{"formula": "monoclinic intermetallic Mg₂Co₂Ga₃", "sg": "#12", "xc": "r2SCAN", "unit cell dimension a [Å]": 9.360, "unit-cell edge length b [Å]": 3.726, "unit cell dimension c [Å]": 6.635, "D_calc [g/cm3]": 5.887, "average distance from each atom to its closest neighbor [Å]": 2.446, "angle between the a and c axes of the conventional cell [°]": 113.7}
{"formula": "monoclinic Ge₄N₄SO", "sg": "#8", "xc": "MGGAC", "conduction-band effective mass [m_0]": 0.30}
{"formula": "PbAt₂", "case": "2D sheet, two monolayers stacked with a 180° twist, astatine above astatine", "xc": "HSE06", "ionization potential [eV]": 6.21}
{"formula": "tetragonal LaRh₂Si₂O", "sg": "#139", "xc": "SevenNet-l3i5 (machine-learned potential)", "V/N [Å³ per atom]": 16.6}
{"formula": "monoclinic LaScPd₂InGa", "sg": "#10", "case": "1:1 superlattice", "xc": "rMS-RPBEl", "electronic DOS in a window of about ±0.4 eV centered on the Fermi energy [states/eV per atom]": 0.679}
{"formula": "trigonal nickel platinum oxide NiPtO₄", "sg": "#164", "case": "3:3 superlattice", "xc": "rVV10", "formation enthalpy [eV/atom]": -0.65}
{"formula": "CsAlBiH", "sg": "P3m1", "xc": "LDA", "V/N [Å³ per atom]": 28.0}
{"formula": "cubic Ni₆SiGe", "sg": "#225", "case": "1:1 superlattice", "xc": "LAK", "electronic DOS in a window of about ±0.4 eV centered on the Fermi energy [states/eV per atom]": 0.673}
{"formula": "tetragonal intermetallic Li₄Ag", "sg": "#87", "xc": "r2SCAN", "D_calc [g/cm3]": 2.663, "average distance from each atom to its closest neighbor [Å]": 2.813}
{"formula": "orthorhombic hafnium titanium nitride Hf₂TiN", "sg": "#65", "xc": "r2SCAN+SOC", "remark": "doubtful: it includes the strain energy of another functional's geometry", "formation enthalpy [eV/atom]": -0.90}
{"formula": "tetragonal intermetallic NbPd", "sg": "#129", "xc": "HSE06", "electronic DOS in a window of about ±0.4 eV centered on the Fermi energy [states/eV per atom]": 0.602}
{"formula": "Ti2Cu3Ag3", "sg": "P21/m", "case": "2 + 2 superlattice", "xc": "PET-MAD-S 1.6 (machine-learned potential)", "V/N [Å³ per atom]": 14.9}
{"formula": "orthorhombic intermetallic Nb₂Al₃Pt₃", "sg": "#47", "case": "1:1 superlattice", "xc": "PBEsol", "formation enthalpy [eV/atom]": -0.60}
{"formula": "monoclinic intermetallic Hf₂Fe₇", "sg": "#12", "xc": "PBEsol", "electronic DOS in a window of about ±0.4 eV centered on the Fermi energy [states/eV per atom]": 1.042, "spin polarisation near the Fermi level [%]": -19.47, "highest spin moment of any atom [μB]": 2.111}
{"formula": "tetragonal intermetallic MgTaAu₂", "sg": "#123", "xc": "TPSS", "electronic DOS in a window of about ±0.4 eV centered on the Fermi energy [states/eV per atom]": 0.549}
{"formula": "tetragonal nickel oxide NiO", "sg": "#131", "observed": "NiO (Fm-3m): longitudinal speed of sound 6.6 km/s (293 K), transverse speed of sound 3.68 km/s (293 K); NiO (R-3m): Poisson's ratio 0.28 (single crystal, 298 K, Voigt-Reuss-Hill average of measured pseudocubic elastic constants); NiO (phase not stated): Debye temperature 595 K (limit T to 0 K)", "xc": "PBEsol", "C44 [GPa]": 43.12, "Poisson's ratio (Voigt–Reuss–Hill average)": 0.376, "longitudinal wave speed cL in a polycrystal [km/s]": 6.663, "polycrystalline shear wave velocity [km/s]": 2.971, "θD from the mean sound velocity [K]": 470.0}
{"formula": "tetragonal intermetallic NbPd₄", "sg": "#87", "xc": "PBEsol", "V/N [Å³ per atom]": 14.9}
{"formula": "tetragonal strontium calcium fluoride SrCaF₄", "sg": "#123", "case": "1:1 superlattice", "xc": "r2SCAN+rVV10", "V/N [Å³ per atom]": 14.6}
{"formula": "cubic Ca₃SiO", "sg": "#221", "observed": "Ca3SiO (Pnma): band gap 0.87 eV (powder, diffuse reflectance)", "xc": "HSE06", "theoretical band-gap energy [eV]": 0.47}
{"formula": "orthorhombic scandium aluminum telluride ScAlTe₃", "sg": "#44", "case": "1:1 superlattice", "xc": "r2SCAN", "remark": "doubtful", "harmonic average of the effective mass of holes over crystal directions [m_0]": 4.157}
{"formula": "monoclinic intermetallic BaSrNi₂Sn₂", "sg": "#8", "case": "1:1 superlattice", "xc": "SevenNet-0 (machine-learned potential)", "θD from the mean sound velocity [K]": 178.9}
{"formula": "Ga4TeSeS2", "sg": "P3m1", "case": "2 + 2 superlattice", "xc": "PET-OMat-S+D3(BJ) (machine-learned potential)", "formation enthalpy [eV/atom]": -0.53}
{"formula": "monoclinic zirconium tantalum molybdenum sulfide ZrTa₂MoS₈", "sg": "#8", "xc": "rev-vdW-DF2", "theoretical band-gap energy [eV]": 0.00}
{"formula": "tetragonal intermetallic AgAuIn₄", "sg": "#125", "case": "1:1 superlattice", "xc": "PET-MAD-S 1.6 (machine-learned potential)", "polycrystalline shear modulus in the Voigt-Reuss-Hill approximation [GPa]": 13.35, "Hill Young's modulus EH [GPa]": 37.07, "Poisson's ratio (Voigt–Reuss–Hill average)": 0.388, "longitudinal wave speed cL in a polycrystal [km/s]": 2.788, "polycrystalline shear wave velocity [km/s]": 1.191, "θD from the mean sound velocity [K]": 142.0}